Calculated properties

| Crystal | Space group | System | lab value | Method | Remark | Result |
|---|---|---|---|---|---|---|
| monoclinic nickel phosphorus trisulfide | C2/m | - | - | RPBE | it relaxed far from the starting structure; in its own antiferromagnetic order | magnetic moment per atom 0.00 μB/atom |
| LiFePO4 | Pnma | - | formation enthalpy -1616 kJ/mol (triphylite, 298 K) | r2SCAN meta-GGA | - | E_form -2.23 eV/atom |
| rhombohedral CsGeBr3 | R3m | - | - | r2SCAN meta-GGA | - | mean atomic volume 36.7 Å³/atom |
| rock-salt calcium selenide | Fm-3m | - | smallest direct gap 4.9 eV (NaCl structure, 2 K, at X) | SCAN | - | calculated lowest direct bandgap 3.46 eV |
| cubic cesium silver bismuth chloride | - | - | C44 8.6 GPa (give or take 1, at 293 K, by Brillouin light scattering, on a single crystal) | B3LYP | - | elastic tensor component C33 29.3 GPa; elastic tensor component C44 7.3 GPa; elastic tensor component C66 7.3 GPa |
| orthorhombic CsPbI₂Br | Pnma | on the r2SCAN+rVV10 structure | - | DD-RSH-CAM with spin-orbit coupling | - | calculated band gap 1.92 eV |
| orthorhombic holmium cobaltite | Pnma | - | - | r²SCANh | 4f levels left out | calculated lowest direct bandgap 2.52 eV |
| lorandite (TlAsS₂) | - | on the r2SCAN+rVV10 structure | band gap 2.25 eV (lorandite, single crystal, polarized optical spectroscopy) | HSE06 with spin-orbit coupling | - | calculated band gap 2.10 eV |